* PaPt5 in P-3m1, trigonal, nonmagnetic calculation: DFT-r2SCAN average volume per atom 17 Å³ per atom
* Th2AuZn3 in Fmmm, orthorhombic: DFT-r2SCAN average volume per atom 22 Å³ per atom
* HfZr15O32 in I-42m, tetragonal: DFT-r2SCAN average volume per atom 11 Å³ per atom
* potarite (PdHg) in P4/mmm: DFT (LDA) average volume per atom 16 Å³ per atom; vs lab value: volume = 16.95 Å³/atom (diffraction)
* Ag2CdGeTe4 in I-4, tetragonal: r2SCAN+rVV10 average volume per atom 32 Å³ per atom
* ErV3O9 in C2/c: DFT-r2SCAN average volume per atom 18 Å³ per atom
* In2O3 in Pbcn: r2SCAN+rVV10 average volume per atom 12 Å³ per atom; vs lab value: In2O3 (R-3c): volume = 12.61 Å³/atom (diffraction)
* CsMo3Cl7 in P-31c, trigonal: r2SCAN+U+rVV10 average volume per atom 27 Å³ per atom